Compound, Symmetry, System, Method, Remark, Result, expt.
Ge1 O4 Zr1, "I4₁/a, no. 88", "Mn incorporated on the Ge sublattice (Mn_Ge), x_Mn = 12.5%", HSE, -, theoretical width of the largest electronic gap close to E_F 2.997 eV; theoretical highest occupied to lowest unoccupied eigenvalue gap 2.997 eV; cell spin magnetic moment 3 Bohr magnetons; highest spin moment of any atom 2.620 Bohr magnetons, -
Ba2MgAl2As4, C2/m, "(010) surface, 8.1 Å film", r²SCAN+rVV10, -, CBM depth below vacuum 3.06 eV, -
(112̄0) Au1 Co1 In2 Sb2 surface, "R3̄m, no. 166", 8.9 Å thick film, r²SCAN, -, E_surf 0.72 J/m², -
La6Co2N, C2/m, "(010) surface, 5.7 Å film", WC, -, D(E) averaged from about 0.2 eV below to about 0.2 eV above E_F 1.063 states/eV per atom, -
(112̄0) Cr2 Sb1 Te6 surface, "P3̄1m, no. 162", 3.5 Å thick film, GGA-PBEsol, not the ground state, D(E) averaged from about 0.2 eV below to about 0.2 eV above E_F 0.388 states/eV per atom; highest spin moment of any atom 3.446 Bohr magnetons, -
wurtzite-derived Mg₂PN₃, -, "Sb incorporated on the Mg sublattice (Sb_Mg), x_Sb = 12.5%", DD-RSH-CAM, -, theoretical width of the largest electronic gap close to E_F 2.346 eV; theoretical highest occupied to lowest unoccupied eigenvalue gap 2.346 eV; cell spin magnetic moment 1 Bohr magnetons; highest spin moment of any atom 0.171 Bohr magnetons, "undoped Mg2PN3 (Cmc21): band gap 5.3 eV (powder, N K-edge X-ray emission and absorption spectroscopy)"
Co1 S1 Se1, "P2₁3, no. 198", "P incorporated on the S sublattice (P_S), 1 out of 8", r²SCAN, -, a 5.624 angstrom; mean distance between the dopant and its 4 nearest neighbours 2.288 angstrom; relative variation of the volume per atom -0.335 %, -
In3GaTe2Se2, -, sheet, SevenNet-l3i5+D3(BJ) (machine-learned potential), -, E_mix (reference: In₃GaSe₄ and In₃GaTe₄ sheets of the same type) 4.367 meV atom⁻¹, -